Br₃RbSr [Pnma] | HSE06 | calculated energy gap 5.73 eV
α-BiBr | HSE06 | calculated energy gap 1.01 eV; vs measured: band gap = 0.26 eV (4.2 K, scanning tunnelling spectroscopy away from step edges)
CuRbTe₂ [P4/nmm] | r2SCAN+rVV10, from the optical spectrum | ωp,intra 4.99 eV
LaNaS₂ [R-3m] | HSE06 | calculated min. direct gap 3.85 eV
WNi4P16 [C2/c], wavelength: 633, thickness: 10 | r2SCAN, from the optical spectrum | ωp,intra 1.90 eV
HfSe₆Ti₂ [R-3] | r2SCAN+D4 | magnetic moment 0.00 μB per atom
I₂SSn₂ [C2/m] | r2SCAN+rVV10 | density 4.52 g/cm^3 | formation energy with respect to competing phases 125 meV/atom | cohesive energy 2.99 eV/atom; vs measured: I2SSn2 (α, monoclinic): density = 5.08 g/cm³ (X-ray density)
B2 CuZr | r2SCAN | ΔEf -0.12 eV/atom
BrOSc [Pmmn] | r2SCAN | static dielectric constant κ 8.6
Mg₂Si₂Sr [I4/mmm] | r2SCAN | V/N 22.6 Å^3/atom
GaH₄K [I4₁/amd] | r2SCAN+rVV10 | ΔEf -0.25 eV/atom
CaGeSc [P4/nmm] | r2SCAN+rVV10 | density 3.54 g/cm^3 | formation energy with respect to competing phases 45 meV/atom | cohesive energy 4.25 eV/atom | density of states at the Fermi level 0.14 per eV per atom
CuPd₂Rb₃Te₂ [C2/m] | HSE06 | calculated energy gap 1.21 eV
Bi₃Ca₅Cu [P6₃/mcm] | r2SCAN+rVV10 | ΔEf -0.86 eV/atom
InRh₃SnTe₂ [R-3m] | r2SCAN | density 9.20 g/cm^3 | formation energy with respect to competing phases 171 meV/atom | cohesive energy 4.11 eV/atom | density of states at the Fermi level 0.17 per eV per atom
Ga₂LuPd [Cmcm] | r2SCAN | V/N 17.6 Å^3/atom
ScCo3B2 [P6/mmm], no spin | r2SCAN | V/N 10.0 Å^3/atom; vs measured: ScCo3B2 (P6/mmm): volume = 10.23 Å³/atom (diffraction)
In₂NaS₃ [P-3m1] | r2SCAN+rVV10 | magnetic moment 0.00 μB per atom
BiNbS2 [R3m] | PBEsol | magnetic moment 0.00 μB per atom
Cr₂O₆U [P-31m] | PBEsol, harmonic | PBEsol frequency of the lowest zone-center optical mode (imaginary given as negative) 194 cm^-1 | PBEsol maximum zone-center phonon frequency without the nonanalytic term 668 cm^-1 | PBEsol-calculated frequency of the lowest-lying cell-doubling phonon (negative for an unstable mode) 77 cm^-1 | largest imaginary phonon frequency from PBEsol (shown as negative, 0 if none) 0 cm^-1 | upper edge of the PBEsol phonon spectrum 679 cm^-1 | PBEsol mean phonon frequency ⟨ω⟩ 356 cm^-1
BaHg₂ [Imma] | r2SCAN+rVV10 | density 9.84 g/cm^3 | formation energy with respect to competing phases -55 meV/atom | cohesive energy 1.84 eV/atom | density of states at the Fermi level 0.52 per eV per atom
LaBiS3 [Pnma] | r2SCAN (remark: without LO-TO splitting) | highest optical phonon frequency at Γ 313 cm^-1
Tm₂Zn₁₇ [R-3m] | PBEsol, Reuss's bound at 300 K | PBEsol-calculated K_Reuss at 300 K 90.6 GPa
zinc-blende AsIn [F-43m] | HSE06 | calculated min. direct gap 0.43 eV; vs measured: band gap = 0.35 eV (zincblende, 298 K, direct)